BaSrTi2O6 (I4mm) by PBE → cell volume per atom 12.9 Å³/atom
LaSi₂TaO₈ (I-4m2, No. 119), at 7.5 GPa by PBEsol → cell volume per atom 11.3 Å³/atom
CuH₄CoO₄ (P-1, No. 2), +0.8% uniaxial strain along [100] by rVV10 → cell volume per atom 8.3 Å³/atom
WO3 (P4/nmm) by LAK → cell volume per atom 14.2 Å³/atom [measured: volume 13.83 Å³/atom (diffraction)]
TaVSi₄ (P2, No. 3), -1% biaxial strain in the (100) plane by PET-OMAD-S (machine-learned potential) → cell volume per atom 13.2 Å³/atom
La₈Te (P-62m, No. 189) by PET-OMAD-S (machine-learned potential) → cell volume per atom 34.0 Å³/atom
Ge₆TeS₂Se₃ (Cm, No. 8) by PET-OMAD-S (machine-learned potential) → cell volume per atom 23.3 Å³/atom
niobium oxydiiodide (C2, No. 5), -2% uniaxial strain along [001] by r2SCAN+rVV10 → cell volume per atom 26.9 Å³/atom
TaMoN₂ (P-6m2, No. 187) by PBEsol → cell volume per atom 10.3 Å³/atom
LuBiGa₂O₆ (P-3m1, No. 164) by SevenNet-l3i5 (machine-learned potential) → cell volume per atom 13.0 Å³/atom
Pt2Al3 (P-3m1), -0.8% biaxial strain in the (0001) plane by PBEsol → cell volume per atom 15.7 Å³/atom
ordered Sn₀.₅Si₀.₅O₂ (Cmmm, No. 65), +1% biaxial strain in the (010) plane by PBEsol → cell volume per atom 10.1 Å³/atom
MoSSe (P-6m2, No. 187), -1% uniaxial strain along [11-20] by LDA → cell volume per atom 18.1 Å³/atom
ordered SrHf₀.₅Ti₀.₅O₃ (P4/mcc, No. 124) by SevenNet-l3i5 (machine-learned potential) → cell volume per atom 13.1 Å³/atom
Ag₂CuSn (Pmn2₁, No. 31), -1.5% biaxial strain in the (001) plane by PET-MAD-S 1.6 (machine-learned potential) → cell volume per atom 17.1 Å³/atom
NbPBr (P-6m2, No. 187) by PBE+D3(BJ) → cell volume per atom 19.7 Å³/atom
ditantalum pentoxide (Pbam, No. 55) by MACE-MPA-0 (machine-learned potential) → cell volume per atom 17.4 Å³/atom [measured: Ta2O5 (Pmmm): volume 12.73 Å³/atom (diffraction)]
TiMoN₂ (C2/m, No. 12), +1.6% biaxial strain in the (100) plane by PBEsol → cell volume per atom 9.8 Å³/atom
Al₂B₂N₃P (Pmm2, No. 25) by PBE+D3 → cell volume per atom 13.6 Å³/atom
MoReS₃Se (P3m1, No. 156) by PBE+D3(BJ) → cell volume per atom 17.7 Å³/atom
SnPbSi₂Ge₄ (Pm, No. 6) by PBE → cell volume per atom 26.3 Å³/atom
CaZnO₂ (R-3m, No. 166), at 12 GPa by LDA → cell volume per atom 10.4 Å³/atom
As4Ga3AlN8 (P3m1) by PET-OMat-S (machine-learned potential) → cell volume per atom 14.9 Å³/atom
zinc tin nitride (R3m, No. 160), at 10 GPa by PBEsol → cell volume per atom 12.7 Å³/atom
Co2NiSi6 (P-3m1) by MACE-MPA-0 (machine-learned potential) → cell volume per atom 13.1 Å³/atom
IrCu (Cmmm, No. 65) by LDA → cell volume per atom 13.0 Å³/atom
TaSnS2Se2 (P3m1) by PBE+D3(BJ) → cell volume per atom 21.9 Å³/atom
BeTi (Pm-3m) by PET-OMat-S (machine-learned potential) → cell volume per atom 12.6 Å³/atom
MgFeGe (P-62m) by PBEsol → cell volume per atom 15.1 Å³/atom
Al₅BN₆ (P3m1, No. 156) by PBEsol → cell volume per atom 9.7 Å³/atom
MgCo₆Ge₆ (P6/mmm, No. 191) by PET-OMAD-S (machine-learned potential) → cell volume per atom 12.7 Å³/atom [measured: volume 13.27 Å³/atom (diffraction)]
B4 zinc monoxide, +1% uniaxial strain along [0001] by revPBE+D3(BJ) → cell volume per atom 12.2 Å³/atom [measured: unstrained ZnO (P63mc): volume 11.90 Å³/atom (298 K, diffraction)]